| Crystal | Space group | System | observed | Theory | Remark | Result |
|---|---|---|---|---|---|---|
| HfTiS2Se2 | P2/m | - | - | r2SCAN+D3(BJ) | - | volume 22.1 Å³ per atom |
| ordered Cs1.5K0.5AgP | Pm | - | - | PBEsol | - | lowest optical phonon at the zone centre (negative if imaginary) 43.81 cm⁻¹ |
| molybdenum chromium tantalum nitride Mo2CrTaN4 | P-3m1 | - | - | PBEsol | - | bulk modulus 369 GPa |
| calcium tin sulfide CaSnS3 | Pm-3m | at 12 GPa | - | PBEsol | - | density of states within about 0.2 eV of the Fermi level 0.328 states/eV per atom; shear modulus (Hill average) 38.76 GPa; Young's modulus (Hill average) 104.5 GPa; elastic constant C11 234.0 GPa; elastic constant C12 55.66 GPa; elastic constant C44 20.45 GPa |
| 1T-platinum ditelluride | - | - | volume 24.43 Å³/atom (diffraction) | PBEsol | - | volume 24.1 Å³ per atom |
| Sr2As2O2Se3 | C2/m | - | - | MACE-MPA-0 (machine-learned potential) | - | lowest optical phonon at the zone centre (negative if imaginary) -80.57 cm⁻¹ |
| ordered SrCuSn0.5Ge1.5 | Amm2 | - | - | HSE06 | - | calculated band gap 0.00 eV |
| ordered Mg0.5Zn0.5ZrPt2 | R-3m | R-3m order with 50% unlike pairs | - | SevenNet-0 (machine-learned potential) | - | volume 17.7 Å³ per atom |
| Ge4PbSi10Sn | Amm2 | +1.5% biaxial strain in the (010) plane, other dimensions held | - | r2SCAN | doubtful | mean electron effective mass 0.23 electron masses |
| BaLaNiO6Sb | Cm | at 8 GPa | - | PBEsol+U | - | net magnetic moment 0.20 μB per atom |
| Al2GaIr2PdTi3 | Amm2 | - | - | PET-MAD-S 1.6 (machine-learned potential) | - | lowest optical phonon at the zone centre (negative if imaginary) 89.96 cm⁻¹ |
| rhodium cobalt selenide Rh2CoSe6 | C2/m | - | - | PBEsol | - | lattice constant a 18.32 Å; lattice constant b 3.656 Å; lattice constant c 4.828 Å; density 7.588 g/cm³; mean distance to the nearest neighbour 2.407 Å; β of the conventional cell 90.03 ° |